Simulation summary

marcasite-type osmium diphosphide in Pnnm, #58 was studied in DFT-PBE, where its mean atomic volume equals 15.0 Å3/atom. Measurements on it find a volume of 14.64 Å³/atom (diffraction).

Within DFT (LDA), Mo2P3F3 in Cmmm is found to have a DOS within ~0.2 eV of EF of 0.388 states/eV per atom.

Within DFT-r2SCAN, bismuth(III) oxybromide in Pnma, #62 (+2.25% equibiaxial strain in (001)) is found to have a lowest Γ-point phonon frequency excluding acoustic modes (imaginary reported as negative) of 27.05 cm⁻¹, an average high-frequency dielectric constant of 5.594 and a static refractive index n(0) averaged over directions of 2.365. Experiment gives BiOBr (layered BiOBr, P4/nmm) a refractive index of 2.2 (nanostructure, at 1550 nm, in the basal plane, spectral ellipsometry).

RuCo2PtSi8 in P4/mmm, #123 was studied in DFT-PBE, where its DOS within ~0.4 eV of EF equals 0.334 states/eV per atom.

cuprite-type disilver oxide (-2.4% equibiaxial strain in (001)) was studied in B3LYP, where its calculated band gap Eg equals 1.51 eV. In experiments on unstrained Ag2O (Pn-3m), the band gap is 1.2 eV (approximate value).

Within DFT-PBEsol, titanium orthosilicate in F-43m, #216 is found to have a GH of 25.67 GPa, a polycrystalline Young's modulus (Hill) of 71.73 GPa, an elastic stiffness coefficient c11 of 138.5 GPa, an elastic stiffness coefficient c12 of 104.6 GPa and an elastic stiffness coefficient c44 of 33.90 GPa.

MgSiN2 in R3m was studied in DFT-PBE, where its mean atomic volume equals 11.1 Å3/atom.

CuPt-ordered In0.5Ga0.5Sb was studied in DFT-r2SCAN, where its lowest Γ-point phonon frequency excluding acoustic modes (imaginary reported as negative) equals 38.67 cm⁻¹.